DFT results

Task: estimate the GGA-PBE result for Ta2Nb4C3 in C2/m (C2/m order with 44% unlike pairs).
Answer: V/N 14.1 Å³ per atom

Task: estimate the PET-OMat-S (machine-learned potential) result for TiMoCo in Ima2 (+2.4% biaxial strain in the (100) plane).
Answer: V/N 14.5 Å³ per atom

Task: estimate the GGA-PBE result for L10 TiGa (-1.2% uniaxial strain along [001]).
Answer: V/N 15.7 Å³ per atom

Task: estimate the LAK result for VWN2 in Pmm2 (-0.8% uniaxial strain along [001]).
Answer: V/N 9.5 Å³ per atom

Task: estimate the PET-OMAD-S+D3(BJ) (machine-learned potential) result for InAl2GaPAs3 in Pm (+0.5% biaxial strain in the (001) plane).
Answer: V/N 22.8 Å³ per atom

Task: estimate the EAM (force field) result for NiFe in R-3m.
Answer: V/N 10.6 Å³ per atom
In experiments on NiFe (P4/mmm), the volume is 11.49 Å³/atom (diffraction).

Task: estimate the GGA-PBEsol result for CsLiAu2Cl6 in I-4m2 (at 1.5 GPa).
Answer: V/N 26.0 Å³ per atom

Task: estimate the PET-OMat-S (machine-learned potential) result for Ga5P2As3 in R3m.
Answer: V/N 22.6 Å³ per atom

Task: estimate the DFT-LDA result for CsCdI2Br in Pmmm.
Answer: V/N 36.4 Å³ per atom

Q: What does GFN1-xTB (tight binding) give for In2AlP3 in P3m1 (+1% biaxial strain in the (11-20) plane)?
A: The V/N is 24.9 Å³ per atom.

Q: What does rigid-ion Morse (force field) give for LiAlO2 in P3m1?
A: The V/N is 9.7 Å³ per atom.
Experiment gives LiAlO2 (P41212) a volume of 10.43 Å³/atom (345 K, diffraction).

Q: What does GGA-PBE give for SiGe2C in P-4m2?
A: The V/N is 17.0 Å³ per atom.